First-principles data

PBEsol run on CrGa4 (space group C2/m), +2% biaxial strain in the (001) plane finished: magnetic moment = 0.00 μ_B/atom
PBEsol run on Ta2O5 (space group Pmmn), +2.25% biaxial strain in the (001) plane, other dimensions held finished: mean nearest-neighbor separation = 1.962 angstrom, minimum distance from Ta to its nearest neighbors = 1.934 angstrom, d_max from Ta to its first coordination shell = 2.243 angstrom
PBEsol run on SiC (space group P3m1) finished: V/N = 10.3 Å3/atom; vs experimental value: SiC (R3m): volume 10.35 Å³/atom (diffraction)
PBEsol run on CN4Zr5 (space group I4/m) finished: enthalpy of formation = -1.80 eV/atom
revTPSS run on Ni (space group Fm-3m), +1.5% biaxial strain in the (111) plane finished: DOS near E_F (about ±0.2 eV) = 1.486 states/eV per atom, average Fermi velocity = 3.052 10⁵ m/s, spin polarization P close to the Fermi level = -77.46 %, largest local spin magnetic moment μ_spin = 0.679 μ_B; vs experimental value: unstrained Ni (Fm-3m): ordered moment 0.6 μB (for Ni, reduced to saturation at 0 K)
r2SCAN run on Ca2CrO8V2 (space group C2/m) finished: magnetic moment = 0.31 μ_B/atom
PBE+D3(BJ) run on MoS2Se2Ta (space group P-6m2), -1.2% biaxial strain in the (0001) plane finished: DOS near E_F (about ±0.2 eV) = 0.448 states/eV per atom, E(ε) − E(0) = 4.323 meV/atom, mean in-plane stress (negative in compression) = -3.007 GPa
PBE+D3(BJ) run on AsBiClCu (space group R3m), at 1 GPa finished: calculated smallest direct gap = 0.742 eV
PET-OMAD-S (machine-learned potential) run on ordered Ga0.5Al0.5Sb (space group P3m1), -1% biaxial strain in the (10-10) plane finished: V/N = 28.4 Å3/atom
CHGNet 0.3.0 (machine-learned potential) run on Tl5Bi3 (space group I4/mcm), -0.75% uniaxial strain along [100] finished: E(ε) − E(0) = 0.064 meV/atom, σ_uniaxial (tensile > 0) = -0.061 GPa
EAM (force field) run on L12 Cu3Pt finished: arithmetic mean of the Voigt and Reuss shear moduli = 51.68 GPa, aggregate Young's modulus Y (VRH) = 140.2 GPa, elastic stiffness constant C11 = 196.3 GPa, elastic stiffness constant C12 = 146.4 GPa, elastic stiffness constant C44 = 83.77 GPa, Hill-averaged Poisson ratio = 0.357
PBEsol run on GaInN3Y (space group C2/m), at 3 GPa finished: V/N = 12.1 Å3/atom